ZrCl₂ [Fm3̄m] / DFT (PBEsol) / volume per atom: 20 Å³ per atom [expt.: ZrCl2 (R3m): volume = 21.33 Å³/atom (diffraction)]
Zr₂Ni₃Si [P6₃/mmc] / DFT (PBE) / volume per atom: 14 Å³ per atom
Mn₂Ni₂N [Cmmm], at 3 gigapascals / DFT (PBE) / volume per atom: 11 Å³ per atom
Pb₃CdSSe₃ [R3m], (0001) in-plane biaxial strain of +2% / PET-OMAD-S (machine-learned potential) / volume per atom: 27 Å³ per atom
SrAl₆HfO₁₂ [C2] / SevenNet-l3i5+D3(BJ) (machine-learned potential) / volume per atom: 12 Å³ per atom
ZrTaPtZn [P4mm] / DFT (PBE) / volume per atom: 18 Å³ per atom
Fe₃Co₄Pt [Cmmm], under uniaxial strain of +2.4% in the [001] direction / EAM (force field) (remark: doubtful: it relaxed to a cell whose proportions differ from the given one's by over 8%) / volume per atom: 11 Å³ per atom
HfWN₂ [P6̄], (0001) in-plane biaxial strain of -2.25% / PET-OMat-S (machine-learned potential) / volume per atom: 11 Å³ per atom
Cu₂SnPd [P6̄m2] / PET-OMat-S (machine-learned potential) / volume per atom: 17 Å³ per atom
cubic BaRuO₃ / DFT (PBEsol) / volume per atom: 13 Å³ per atom [expt.: BaRuO3 (R-3m): volume = 13.78 Å³/atom (diffraction)]
delta2-MoN / PW91 / volume per atom: 10 Å³ per atom [expt.: MoN (P63mc): volume = 10.01 Å³/atom (diffraction)]
TaAs [I4₁md] / DFT (PBE) / volume per atom: 18 Å³ per atom
marcasite-type OsP2 [Pnnm], +1% uniaxial strain along [100] / DFT-LDA / volume per atom: 15 Å³ per atom [expt.: unstrained OsP2 (Pnnm): volume = 14.64 Å³/atom (diffraction)]
YSc2N3 [P-3m1], +2% biaxial strain in the (10-10) plane / CHGNet 0.3.0 (machine-learned potential) / volume per atom: 13 Å³ per atom
In4NP3 [Amm2] / DFT-LDA / volume per atom: 22 Å³ per atom
ordered Mg₀.₇₅Hg₀.₂₅S₀.₂₅Te₀.₇₅ [P3m1] / DFT (PBE) / volume per atom: 32 Å³ per atom
ordered Sb₂Se₀.₅Te₂.₅ [P1], (010) in-plane biaxial strain of +0.5% / r2SCAN+D3(BJ) / volume per atom: 32 Å³ per atom
FePd₉ [P6̄m2] / EAM (force field) / volume per atom: 15 Å³ per atom
ordered Si₀.₅Ge₀.₄Sn₀.₁ [R3m], at 1 gigapascals / GFN1-xTB (tight binding) / volume per atom: 23 Å³ per atom
AlPO₄ [I4̄] / DFT (r2SCAN) / volume per atom: 15 Å³ per atom [expt.: volume = 12.94 Å³/atom (diffraction)]
CrB [Cmcm], (001) in-plane biaxial strain of -1.6% / SevenNet-l3i5 (machine-learned potential) / volume per atom: 8 Å³ per atom [expt.: unstrained CrB (Cmcm): volume = 8.55 Å³/atom (diffraction)]
rock salt TaC / revPBE / volume per atom: 11 Å³ per atom [expt.: volume = 11.04 Å³/atom (diffraction)]
ordered W₀.₂₅Mo₀.₇₅ [P4/mmm] / DFT (PBEsol) / volume per atom: 15 Å³ per atom
SrZrGaSb [Amm2], under uniaxial strain of -2% in the [100] direction / SevenNet-0 (machine-learned potential) (remark: doubtful: it relaxed to a cell whose proportions differ from the given one's by over 8%) / volume per atom: 28 Å³ per atom
ordered IrGe₀.₁₂₅Si₀.₈₇₅ [R3] / DFT (PBE) / volume per atom: 14 Å³ per atom
spinel MgTi₂O₄ / DFT (PBE) / volume per atom: 11 Å³ per atom
EuBi₃ [P4/mmm], (001) in-plane biaxial strain of +1.5% / DFT (PBEsol) / volume per atom: 30 Å³ per atom
CdVO₃ [Cmmm] / DFT-LDA / volume per atom: 16 Å³ per atom [expt.: CdVO3 (Pnma): volume = 13.39 Å³/atom (diffraction)]
ordered PbZr₀.₅Hf₀.₅O₃ [Pmm2] / optB88-vdW / volume per atom: 15 Å³ per atom
Sc₂AlBi₃ [P6̄m2] / DFT (PBE) / volume per atom: 28 Å³ per atom
CdS [P6₃mc] / Stillinger-Weber (force field) / volume per atom: 25 Å³ per atom [expt.: CdS (F-43m): volume = 24.81 Å³/atom (diffraction)]
Pb₂SnSSe₂ [Immm] / AM05 / volume per atom: 28 Å³ per atom